r²SCANh gives baddeleyite-type TiO₂ a volume per atom of 10 Å³/atom. In experiments on TiO2 (P21/c), the volume is 8.68 Å³/atom (diffraction). r²SCAN gives hexagonal ordered Hf₀.₅Ti₀.₅Ni₃ in P6̄m2, no. 187 a density ρ of 10.00 g/cm³, a decomposition energy (negative if stable) of 28 meV atom⁻¹, a cohesion energy of 5.32 eV per atom and a total density of states (TDOS) at E_F of 0.28 per eV per atom.